Within HSE06, a (001)-oriented yttrium molybdate surface in Pba2 (O-terminated, with Mo and 2 O beneath, from the bulk band edges) is found to have an electron affinity of 4.79 eV. Within r2SCAN, a (100)-oriented Rb2ZnH4 surface in Pnma (Rb-terminated, with H beneath, from the bulk band edges) is found to have an E_vac − E_VBM of 3.92 eV. Within r2SCAN, a (101)-oriented ZrAu2 surface in I4/mmm (Zr-terminated, with Au beneath and, on the other side, Au-terminated, with Au beneath) is found to have a γ_avg of 1.80 J m-2 and a mean tensile surface stress τ (in-plane average) of 0.9 N/m. The N-Si pair (N_O–Si_Ge) in tetragonal germania was studied in PBE0 (remark: N_O–Si_Ge(+5) may not be converged; N_O(+5) can rearrange into a lower defect; N_O(+5) may not be converged; the host may rearrange around N_O(+5)), where its Eb (energy cost of separating the pair) for N_O^{5+} + Si_Ge^{0} → (N_O–Si_Ge)^{5+} equals 1.84 eV. Antisite Ba on the La sublattice (Ba_La) in BaLa2PtO5 in P4/mbm was studied in r²SCAN with HSE06 band edges (remark: further charges may be stable), where its luminescence band width at 300 K for capture of an electron by the defect with charge 0 equals 0.54 eV. a (001)-oriented Ag2Ga2Se3S surface in C2 (Se-terminated, with Ga beneath, from the bulk band edges) was studied in HSE06, where its electron affinity equals 4.56 eV. a (001)-oriented PbFCl-type calcium fluorochloride surface (Cl-terminated, with Ca beneath, from the bulk band edges) was studied in r2SCAN, where its E_vac − E_VBM equals 8.41 eV. a (100)-oriented Sr2CoSi2O7 surface in P-42_1m (O-terminated, with Sr beneath, from the bulk band edges) was studied in HSE06, where its E_vac − E_VBM equals 6.44 eV. a (01-12)-oriented Chevrel phase CdMo6S8 surface (S-terminated, with S and Mo beneath) was studied in r2SCAN, where its direction-averaged surface stress (tensile positive) equals 0.5 N/m. Antisite Ag on the As sublattice (Ag_As) in K2AgAs3Se6 in P2_1/c (Wyckoff position 4e at (0.28, 0.09, 0.66)) was studied in r²SCAN+rVV10 with HSE06 band edges, where its unpaired-spin count for q = +1 equals 1, its unpaired-spin count for q = 0 equals 0.00, its unpaired-spin count for q = -1 equals 1 and its unpaired-spin count for q = -2 equals 0.00. a (101)-oriented SrZnPF surface in P4/nmm (P-terminated, with ZnF beneath, from the bulk band edges) was studied in r2SCAN, where its electron affinity equals 3.41 eV. Within r2SCAN, a (100)-oriented LaAsS3 surface in Pna2_1 (terminated by S (out of AsS), with As (out of AsS), La, S, S, S, S, La, AsS, AsS and La beneath, from the bulk band edges) is found to have an electron affinity of 3.62 eV. Within r2SCAN, a random alloy of ScSi0.733Ga0.267 in Cmcm is found to have a mixing energy of -7.0 meV atom⁻¹, an Ω (regular solution model) of -0.072 eV per shared site, a net magnetic spin moment μ_spin of 0.00 μ_B/atom, a density ρ of 3.76 g cm⁻³ and a volume in excess of the Vegard's law prediction of 0.0 %. Within r2SCAN, a (001)-oriented CuNbO3 surface in C2/m (terminated by half a plane of Cu, with O beneath) is found to have a change in distance of the outermost Cu atoms from the slab midplane on relaxation of -0.64 Å. a (011)-oriented BiHgN surface in P-1 (terminated by 0.5 Hg (out of BiHg), with N beneath) was studied in r²SCAN+rVV10, where its work function Φ equals 4.18 eV. Experimentally, TeOF2 (P21) has a volume of 15.07 Å³/atom (diffraction). Within r2SCAN, TeOF2 in P2_1 is found to have a cell volume per atom of 15.3 Å^3/atom.